optB88-vdW run on BaMg2Si2 [I4/mmm] finished: DOS within ~0.2 eV of E_F = 0.179 states/eV per atom
PBEsol on HSE06 bands + spin-orbit coupling run on MgZnO2 [R3m] finished: directionally averaged electron mobility at 300 K = 197.8 cm² V⁻¹ s⁻¹, electron mobility in the ab plane at 300 K = 196.6 cm² V⁻¹ s⁻¹, μ_n (∥ c, T = 300 K) = 200.3 cm² V⁻¹ s⁻¹, μ_e along the stress axis at 300 K = 196.6 cm² V⁻¹ s⁻¹, average μ_e perpendicular to the stress direction at T = 300 K = 198.4 cm² V⁻¹ s⁻¹
GGA-PBEsol run on rock-salt TiC, pressure: 3 GPa finished: cell volume per atom = 9.8 A^3/atom [measured: TiC (Fm-3m) at ambient pressure: volume 10.13 Å³/atom (diffraction)]
TPSS run on wurtzite AlN [P63mc], +1.5% uniaxial strain along [11-20] finished: strain energy E_s = 2.259 meV atom⁻¹, applied uniaxial stress (σ > 0 for tension) = 4.642 GPa